First-principles data

orthorhombic Ru3Mn (space group Pmmn) by r2SCAN meta-GGA → a 4.183 angstrom, b 5.320 angstrom, length of lattice vector c 4.616 angstrom, crystallographic density D_x 11.58 g cm⁻³, mean NN distance 2.574 angstrom, shortest Mn nearest-neighbour distance 2.560 angstrom
LaF2I (space group R-3m) by r2SCAN+D3(BJ) → a 4.208 angstrom, length of lattice vector c 34.54 angstrom, crystallographic density D_x 5.715 g cm⁻³, mean NN distance 2.650 angstrom, shortest La nearest-neighbour distance 2.415 angstrom, longest La–X distance (X = first-shell neighbor) 2.667 angstrom
CoNiGeSi (space group Pm) by r2SCAN meta-GGA → a 5.163 angstrom, b 3.285 angstrom, length of lattice vector c 5.837 angstrom, crystallographic density D_x 7.326 g cm⁻³, mean NN distance 2.283 angstrom, β (conventional cell) 90.13 °
orthorhombic AlCoRuTa (space group Pmmm) by DFT (PBEsol) → a 3.063 angstrom, b 4.194 angstrom, length of lattice vector c 4.249 angstrom, crystallographic density D_x 11.19 g cm⁻³, mean NN distance 2.597 angstrom
tetragonal Ir2UGe2 (space group I4/mmm) by DFT (PBEsol) (remark: not the ground state) → a 4.063 angstrom, length of lattice vector c 10.33 angstrom, crystallographic density D_x 14.94 g cm⁻³, mean NN distance 2.571 angstrom, shortest Ge nearest-neighbour distance 2.417 angstrom, longest Ge–X distance (X = first-shell neighbor) 2.453 angstrom
cubic RhRb3H6 (space group Fm-3m), at p = 3 GPa by HSE06 hybrid DFT → a 8.440 angstrom, crystallographic density D_x 4.037 g cm⁻³, mean NN distance 2.016 angstrom, shortest Rh nearest-neighbour distance 1.650 angstrom, longest Rh–X distance (X = first-shell neighbor) 1.650 angstrom, relative change in volume ΔV/V_0 -9.481 %
triclinic C6H10Br2HgN2S4 (space group P-1), at p = 3 GPa by HSE06+D3 → a 7.164 angstrom, b 8.586 angstrom, length of lattice vector c 10.46 angstrom, crystallographic density D_x 3.273 g cm⁻³, mean NN distance 1.339 angstrom, shortest H nearest-neighbour distance 1.022 angstrom; vs measured: C6H10Br2HgN2S4 (P-1): a = 7.623, b = 8.951, c = 10.914 Å (293 K, X-ray diffraction, on the paper's own axes)
orthorhombic GeSi4C (space group Imm2) by r2SCAN meta-GGA → a 3.631 angstrom, b 10.89 angstrom, length of lattice vector c 5.138 angstrom, crystallographic density D_x 3.220 g cm⁻³, mean NN distance 2.074 angstrom, shortest Si nearest-neighbour distance 1.895 angstrom
IrIn2 (space group Fddd), -1.5% biaxial strain in the (001) plane by r2SCAN meta-GGA → a 5.279 angstrom, b 9.747 angstrom, length of lattice vector c 18.29 angstrom, crystallographic density D_x 11.91 g cm⁻³, mean NN distance 2.724 angstrom, shortest In nearest-neighbour distance 2.699 angstrom
rhombohedral Fe9Hf2Sc (space group R-3m), +1.5% (0001) biaxial strain by DFT (PBEsol) → a 4.864 angstrom, length of lattice vector c 23.09 angstrom, crystallographic density D_x 9.524 g cm⁻³, mean NN distance 2.484 angstrom, shortest Hf nearest-neighbour distance 2.773 angstrom, longest Hf–X distance (X = first-shell neighbor) 3.269 angstrom
triclinic C18H10Cl2O2S2 (space group P-1), uniaxially strained by -3.6% along [100] by r2SCAN+D3(BJ) → a 3.687 angstrom, b 8.809 angstrom, length of lattice vector c 11.33 angstrom, crystallographic density D_x 1.785 g cm⁻³, mean NN distance 1.266 angstrom, shortest H nearest-neighbour distance 1.080 angstrom; vs measured: C18H10Cl2O2S2 (P-1): a = 3.861, b = 8.825, c = 11.232 Å (single crystal, 130 K, single-crystal X-ray diffraction, on the paper's own axes)
monoclinic C14H8S6 (space group P2_1/c), at p = 1 GPa by r2SCAN+D3(BJ) → a 7.492 angstrom, b 5.907 angstrom, length of lattice vector c 30.85 angstrom, crystallographic density D_x 1.819 g cm⁻³, mean NN distance 1.278 angstrom, shortest C nearest-neighbour distance 1.075 angstrom; vs measured: C14H8S6 (P21/c): a = 7.829 Å (single crystal, 298.1 K, single-crystal X-ray diffraction, on the paper's own axes)
tetragonal Ga4Zn3Sr2Si (space group P-4m2), -0.8% (001) biaxial strain by r2SCAN meta-GGA → a 4.285 angstrom, length of lattice vector c 10.82 angstrom, crystallographic density D_x 5.669 g cm⁻³, mean NN distance 2.699 angstrom, shortest Ga nearest-neighbour distance 2.528 angstrom, longest Ga–X distance (X = first-shell neighbor) 2.582 angstrom
orthorhombic Sn6TeSe (space group Pmm2), +0.8% (010) biaxial strain by DFT (PBEsol) → a 4.358 angstrom, b 6.006 angstrom, length of lattice vector c 17.14 angstrom, crystallographic density D_x 6.801 g cm⁻³, mean NN distance 2.990 angstrom, shortest Sn nearest-neighbour distance 2.938 angstrom
Sc6AsN5 (space group P31m) by HSE06 hybrid DFT → a 6.337 angstrom, length of lattice vector c 5.441 angstrom, crystallographic density D_x 3.638 g cm⁻³, mean NN distance 2.128 angstrom, shortest As nearest-neighbour distance 2.566 angstrom, longest As–X distance (X = first-shell neighbor) 2.765 angstrom
stannite SnHgCu2S4, at p = 4 GPa by r2SCAN meta-GGA → a 5.499 angstrom, length of lattice vector c 10.74 angstrom, crystallographic density D_x 5.875 g cm⁻³, mean NN distance 2.317 angstrom, shortest S nearest-neighbour distance 2.265 angstrom, longest S–X distance (X = first-shell neighbor) 2.531 angstrom; vs measured: SnHgCu2S4 (tetragonal, I-42m) at ambient pressure: a = 5.575 Å, density 5.56 g/cm³ (experimental density)
MoRu2Al6 (space group Fmmm), -0.5% biaxial strain in the (001) plane by r2SCAN meta-GGA → a 4.462 angstrom, b 8.414 angstrom, length of lattice vector c 13.54 angstrom, crystallographic density D_x 6.010 g cm⁻³, mean NN distance 2.577 angstrom, shortest Mo nearest-neighbour distance 2.606 angstrom
tetragonal RuTlCsBr6 (space group I-4m2) by r2SCAN meta-GGA → a 7.427 angstrom, length of lattice vector c 10.50 angstrom, crystallographic density D_x 5.261 g cm⁻³, mean NN distance 2.765 angstrom
rhombohedral C4H6N4O4 (space group R-3), at p = 4 GPa by r2SCAN+D3(BJ) → a 22.57 angstrom, length of lattice vector c 5.777 angstrom, crystallographic density D_x 2.041 g cm⁻³, mean NN distance 1.122 angstrom, shortest O nearest-neighbour distance 1.032 angstrom, longest O–X distance (X = first-shell neighbor) 1.258 angstrom; vs measured: C4H6N4O4 (R-3) at ambient pressure: a = 23.093, c = 6.603 Å (293 K, diffraction)
monoclinic Ga2Mn2Y2B (space group C2/m), -1% (100) biaxial strain by r2SCAN meta-GGA → a 10.43 angstrom, b 3.715 angstrom, length of lattice vector c 7.028 angstrom, crystallographic density D_x 6.323 g cm⁻³, mean NN distance 2.279 angstrom, shortest Ga nearest-neighbour distance 2.440 angstrom
ZrTaSnS6 (space group Cm) by r2SCAN+D3(BJ) → a 13.28 angstrom, b 3.558 angstrom, length of lattice vector c 8.619 angstrom, crystallographic density D_x 4.907 g cm⁻³, mean NN distance 2.497 angstrom, β (conventional cell) 104.2 °
tetragonal CrTi2 (space group I4/mmm), +1.5% (001) biaxial strain by r2SCAN meta-GGA → a 3.118 angstrom, length of lattice vector c 9.446 angstrom, crystallographic density D_x 5.343 g cm⁻³, mean NN distance 2.604 angstrom, shortest Cr nearest-neighbour distance 2.604 angstrom, longest Cr–X distance (X = first-shell neighbor) 2.604 angstrom
rhombohedral BiCd2AcO6 (space group R3), -3.6% (0001) biaxial strain by HSE06 hybrid DFT → a 5.626 angstrom, length of lattice vector c 16.17 angstrom, crystallographic density D_x 8.508 g cm⁻³, mean NN distance 2.145 angstrom, shortest Ac nearest-neighbour distance 2.382 angstrom, longest Ac–X distance (X = first-shell neighbor) 2.574 angstrom
trigonal PtRh2Mg6 (space group P-3m1) by r2SCAN meta-GGA → a 4.506 angstrom, length of lattice vector c 8.493 angstrom, crystallographic density D_x 6.079 g cm⁻³, mean NN distance 2.656 angstrom